First-principles data

Q: What does HSE06 give for the TaLuO<sub>4</sub> (010) surface (Pc, no. 7) (15.1 Å thick layer)?
A: The electron affinity is 3.02 eV.

When InSe (layered, R3m) is measured, the electron affinity is 4.45 eV (few layers).
Q: What does r²SCAN+rVV10 give for a two-dimensional (2D) nanosheet of epsilon-InSe (layer count 1)?
A: The electron affinity is 4.23 eV.

In experiments on BN (cubic, F-43m), the electron affinity is -0.3 eV.
Task: estimate the r²SCAN result for the w-BN (10-10) surface (19.9 Å thick layer).
Answer: electron affinity 2.29 eV

Task: estimate the PBEsol+D3(BJ) result for the 4H-SiC (10-10) surface (H-passivated thin film, t = 8.0 Å).
Answer: electron affinity 2.18 eV